[r2SCAN+D3(BJ)] 1T-tin diselenide [P-3m1]: lattice constant a = 3.826 Å, lattice constant c = 6.222 Å, density = 5.825 g/cm³, mean distance to the nearest neighbour = 2.712 Å, shortest distance from Se to its first shell of neighbours = 2.712 Å, longest distance from Se to its first shell of neighbours = 2.712 Å; vs experimental value: a = 3.811, c = 6.137 Å (powder X-ray diffraction), density 6.01 g/cm³ (trigonal)
[r2SCAN] AgAuCa2 [P4/mmm]: lattice constant a = 5.127 Å, lattice constant c = 3.666 Å, density = 6.635 g/cm³, mean distance to the nearest neighbour = 3.151 Å